First-principles data

KVCl$_{3}$ [P-1]
functional: r2SCAN+U
calculated bandgap: 3.4 eV

RbPO$_{3}$ [Pbcm]
functional: HSE06 hybrid DFT
calculated E$_{g}$^dir: 7.24 eV

Zr$_{5}$Ir$_{3}$B [P6$_{3}$/mcm]
functional: r2SCAN meta-GGA
formation energy from the elements: -0.7 eV per atom

MnO$_{2}$ [I4$_{1}$/amd]
functional: r2SCAN+U
cell volume per atom: 10 Å3/atom
observed: MnO2 (P42/mnm): volume 9.25 Å³/atom (diffraction)

CuCo2O4 [I41/amd]
functional: r2SCAN meta-GGA
formation energy from the elements: -1.2 eV per atom

half-Heusler LiZnP
functional: a fit to the RPA's screening (on r2SCAN's bands)
screening wave vector: 1.25 Å⁻¹

NbNi$_{2}$B$_{2}$C [I4/mmm]
functional: DFT (PBE)
density: 6.87 g/cm3
energy relative to competing phases: 305 meV atom⁻¹
atomisation energy per atom: 6.30 eV per atom
electronic density of states at the Fermi level N(E$_{F}$): 0.98 per eV per atom

TiHg [P4/mmm], ISPIN = 1
functional: r2SCAN meta-GGA
G: 47 GPa
elastic modulus (E): 125 GPa

LiTi$_{4}$MoAl$_{4}$ [P4/m]
functional: r2SCAN meta-GGA
largest site-resolved magnetic moment: 0.65 μB
net magnetization: 0.00 T
spin polarization ratio at the Fermi energy (absolute value): 0.0 %
lowest energy among non-FM spin configurations, referenced to FM: -10 meV per magnetic atom

MnGa$_{2}$ [P4/mmm]
functional: DFT (PBE)
formation energy from the elements: -0.1 eV per atom

MnFeO$_{2}$ [C2/m]
functional: r2SCAN+U
density: 5.61 g/cm3
energy relative to competing phases: 28 meV atom⁻¹

K2Au2Sn [Fdd2]
functional: r2SCAN meta-GGA
magnetic moment: 0.0 μ_B/atom

Cs$_{3}$ZnBr$_{5}$ [I4/mcm]
functional: r2SCAN+rVV10
density: 4.23 g/cm3
energy relative to competing phases: -2 meV atom⁻¹
atomisation energy per atom: 3.04 eV per atom

KBa4Bi3O [I4/mcm]
functional: HSE06 hybrid DFT
magnetic moment: 0.0 μ_B/atom

ZnAlSbTe [Pmc21]
functional: r2SCAN+rVV10
density: 4.95 g/cm3
energy relative to competing phases: 9 meV atom⁻¹
atomisation energy per atom: 3.06 eV per atom

CoFeO(PO$_{4}$) [C2/c]
functional: HSE06 hybrid DFT
calculated bandgap: 2.8 eV

Tl$_{3}$VS$_{4}$ [I-43m]
functional: r2SCAN meta-GGA
cell volume per atom: 27 Å3/atom
observed: volume 26.41 Å³/atom (diffraction)

YIrSi$_{3}$ [I4mm]
functional: r2SCAN meta-GGA
formation energy from the elements: -0.8 eV per atom

KAgF$_{6}$ [R-3]
functional: diffusion Monte Carlo on cohesion (with LDA's fixed nodes)
diffusion Monte Carlo cohesive energy: 2.29 eV per atom

Fe$_{3}$Ru$_{2}$F$_{15}$ [P-1]
functional: r2SCAN+rVV10
magnetic moment: 0.3 μ_B/atom

V2O4·H2O [Fmm2]
functional: r2SCAN meta-GGA
cell volume per atom: 12 Å3/atom

Ce$_{3}$Mo$_{2}$N$_{6}$ [I4/mmm]
functional: r2SCAN meta-GGA
cell volume per atom: 14 Å3/atom

NaCrF$_{3}$ [Cc]
functional: a test of r2SCAN's magnetic order (no splitting calculated)
average altermagnetic splitting ⟨ΔE⟩ from HSE06: 0.000 eV

Gd6PdGa3 [Immm]
functional: a learned potential, harmonic, on a structure that the potential relaxed and DFT didn't
lowest Γ-point optical phonon frequency from a machine-learned potential (negative if imaginary): 37 cm⁻¹
MLIP highest zone-center phonon frequency without the non-analytical correction: 188 cm⁻¹
phonon ω$_{min}$ over cell-doubling q (ML potential, < 0 if imaginary): 18 cm⁻¹
frequency of the most unstable phonon mode with a machine-learned interatomic potential (negative, or 0 if all modes are stable): 0 cm⁻¹
upper limit of the phonon spectrum predicted by an ML potential: 189 cm⁻¹
mean phonon frequency ⟨ω⟩ (MLIP): 97 cm⁻¹

Mn$_{3}$CrO$_{6}$ [Ia-3]
functional: r2SCAN+U
largest site-resolved magnetic moment: 3.42 μB
net magnetization: 1.67 T

LiLuGe2O6 [P-31c], compare: mixture
functional: RPBE
V$_{RPBE}$: 10.76 Å3/atom
RPBE enthalpy of formation ΔH$_{f}$ at 0 K: -2.005 eV per atom

ThRh$_{4}$B$_{4}$ [P4$_{2}$/nmc]
functional: r2SCAN meta-GGA
density: 10.51 g/cm3
energy relative to competing phases: 44 meV atom⁻¹
atomisation energy per atom: 6.46 eV per atom
electronic density of states at the Fermi level N(E$_{F}$): 0.35 per eV per atom

Ba2CaBiO6 [Fm-3m]
functional: r2SCAN meta-GGA
density: 6.35 g/cm3
energy relative to competing phases: 78 meV atom⁻¹
atomisation energy per atom: 4.79 eV per atom
electronic density of states at the Fermi level N(E$_{F}$): 0.60 per eV per atom

Mn$_{3}$V$_{2}$SbO$_{12}$ [Cc]
functional: r2SCAN+U
current spin polarization P (maximized over direction): 0.0 %
maximal altermagnetic spin-splitting energy: 0.00 eV
average altermagnetic spin splitting: 0.000 eV
energy of the lowest non-altermagnetic order relative to the lowest altermagnetic order: -18.8 meV per magnetic atom

Er$_{3}$V$_{2}$B$_{10}$ [P6/mmm]
functional: DFT (PBE)
remark: 4f moments left out
magnetic moment: 0.0 μ_B/atom

RbSCN [Pmc2$_{1}$]
functional: DFT (PBEsol)
cell volume per atom: 23 Å3/atom

Cs2SrOsO6 [Fm-3m]
functional: DFT (PBE)
cell volume per atom: 17 Å3/atom